Calculated properties

HfSi3O8 (R3m); DFT-PBE; theoretical band gap 4.55 eV
Ti3ZrSi8 (Pmm2); DFT-r2SCAN; DOS within ~0.4 eV of E_F 0.243 states/eV per atom
RbC8 (P6/mmm), biaxial ε_∥ = -1.5%, (0001) plane; DFT-PBE (remark: doubtful); lattice parameter c 6.001 Å; smallest first-neighbour distance of rubidium 3.317 Å; maximum first-shell bond length around rubidium 3.317 Å; ε_zz (z normal to the (0001) plane) 2.878 %
alpha-Li3N, biaxial ε_∥ = -1%, (0001) plane; DFT-r2SCAN; atomic volume 10.7 Å3/atom [observed: unstrained Li3N (P6/mmm): volume = 11.36 Å³/atom (diffraction)]
La2O2Se (P-3m1), +2% uniaxial strain along [0001]; DFT-PBEsol; hole effective mass m_h* harmonically averaged over directions 0.887 m_e; strain energy per atom 3.129 meV/atom; longitudinal stress in uniaxial tension (+) or compression (−) 2.527 GPa
Nb2CN (Pmmm), +1.5% uniaxial strain along [010]; DFT-PBE; maximum first-shell bond length around carbon 2.237 Å; mean lateral strain ε_lat -0.379 %
ZnCdCaS3 (P3m1); DFT-PBE; lattice parameter a 4.144 Å; lattice parameter c 10.35 Å; crystallographic density D_x 3.387 g/cm^3; ⟨d_NN⟩ 2.487 Å; smallest first-neighbour distance of cadmium 2.552 Å; maximum first-shell bond length around cadmium 2.553 Å
HfGeO4 (Pc); DFT (LDA); conduction-band effective mass 0.59 m_e
MoZrCaO6 (P312); HSE06@PBE; theoretical band gap 4.58 eV
TiHfPb2O6 (P4/mmm); DFT-PBE (remark: doubtful); conduction-band effective mass 0.75 m_e
Ru2GeSi (P21), under uniaxial strain of -0.8% in the [010] direction; DFT (LDA) (remark: doubtful: the gap is so narrow that the bands may be crossed or inverted); theoretical smallest valence-to-conduction band gap at the same k-point 0.250 eV [observed: unstrained RuSi0.5Ge0.5 (alloy, P213): band gap = 0.2 eV (electrical transport)]
InCuNi (P3m1); revPBE; formation enthalpy 0.03 eV per atom